AuCs$_{2}$SbBr$_{6}$ (P4/mmm) | DFT-PBEsol | volume per atom: 34 Å^3/atom
Ti$_{2}$PbBaO$_{6}$ (Pmm2), +1% [001] uniaxial strain | DFT-PBEsol | ΔE vs. the undeformed cell: 0.153 meV/atom | stress along the uniaxial loading direction (positive for tension): 0.495 GPa
LiZnSb (P4/nmm) | DFT-PBE (remark: doubtful) | near-Fermi-level density of states (DOS, window half-width ≈ 0.2 eV): 0.080 states/eV per atom
VMoCo$_{2}$P$_{4}$ (P$\bar{6}$m2), +3% [0001] uniaxial strain | DFT-PBEsol | near-Fermi-level density of states (DOS, window half-width ≈ 0.2 eV): 0.438 states/eV per atom | ΔE vs. the undeformed cell: 9.590 meV/atom | stress along the uniaxial loading direction (positive for tension): 8.398 GPa
MoGe (P2$_{1}$3), +2% equibiaxial strain in (001), other strain components zero | DFT-r2SCAN | near-Fermi-level density of states (DOS, window half-width ≈ 0.2 eV): 0.734 states/eV per atom
Sn$_{2}$GeSiS$_{8}$ (Pmmm) | SevenNet-0 (machine-learned potential) (remark: doubtful: it relaxed to a cell whose proportions differ from the given one's by over 8%) | formation energy: -0.2 eV/atom
SrSO$_{3}$ (P2$_{1}$/m) | SevenNet-0 (machine-learned potential) (remark: without LO-TO splitting) | highest-frequency Γ mode without LO–TO splitting: 909 cm⁻¹
FeMnAs (P4/nmm) | DFT-PBEsol | lattice constant a: 3.657 Å | unit cell dimension c: 5.769 Å | density ρ: 7.995 g/cm3 | average nearest-neighbour interatomic distance: 2.365 Å; vs observed: a = 3.735, c = 6.035 Å (Cu2Sb type)
ZrHfSe$_{4}$ (Pc), under biaxial strain of -2% in the (010) plane | PET-OMat-S (machine-learned potential) | volume per atom: 23 Å^3/atom
MoCdSr$_{2}$S$_{6}$ (I4/m) | DFT (LDA) | near-Fermi-level density of states (DOS, window half-width ≈ 0.2 eV): 0.674 states/eV per atom | largest local magnetic moment (spin contribution): 0.003 μ_B
GaDyO$_{3}$ (R3c) | DFT-PBE | largest local magnetic moment (spin contribution): 4.833 μ_B
Sn$_{2}$OF$_{2}$ (C2/m) | HSE06@PBE | computed band gap: 3.0 eV
W$_{2}$NbCN$_{2}$ (P$\bar{6}$m2) | DFT-PBEsol | formation energy: -0.7 eV/atom
HgPbTe$_{2}$ (R$\bar{3}$m) | DFT (LDA) | B$_{0}$: 63 GPa
HgZnS2 (P3m1) | PET-MAD-S 1.6 (machine-learned potential) | volume per atom: 23 Å^3/atom
Pt4AgLiIn2 (P4/mmm), on the lattice of Pt4AgCuIn2 | DFT (LDA) | average nearest-neighbour interatomic distance: 2.742 Å | average nearest-neighbor distance at the 12-coordinate Li site: 2.762 Å
Al$_{2}$CuPt (P4mm) | DFT-PBE | formation energy: -0.6 eV/atom
TiZrVN$_{3}$ (P3m1), under +1.5% shear between [11$\bar{2}$0] and [0001] | DFT-PBEsol | average nearest-neighbour interatomic distance: 2.105 Å | min. V–1NN distance: 2.066 Å | longest V bond length in the first coordination shell: 2.109 Å
ScInN2 (P4/nmm) | DFT-PBE | volume per atom: 12 Å^3/atom
WHfO$_{5}$ (Cc) | vdW-DF | formation energy: -2.9 eV/atom
W$_{3}$Ta$_{2}$CN$_{4}$ (Amm2), +1% [001] uniaxial strain | DFT-r2SCAN | computed band gap: 0.0 eV
β-Si$_{3}$N$_{4}$ (P6$_{3}$/m), +2% [1$\bar{1}$00] uniaxial strain | PET-OMat-S (machine-learned potential) | ΔE vs. the undeformed cell: 4.142 meV/atom | stress along the uniaxial loading direction (positive for tension): 6.379 GPa
GeGa$_{2}$Te$_{4}$, 2D sheet | MACE-MPA-0 (machine-learned potential) (remark: without LO-TO splitting) | highest-frequency Γ mode without LO–TO splitting: 160 cm⁻¹
Ti$_{2}$SrBaO$_{6}$ (Fm$\bar{3}$m), +2.4% equibiaxial strain in (110), other strain components zero | BLYP | computed minimum direct band gap: 1.733 eV; vs observed: Ti2SrBaO6 (alloy, Pm-3m): smallest direct gap 3.96 eV (film, optical transmittance)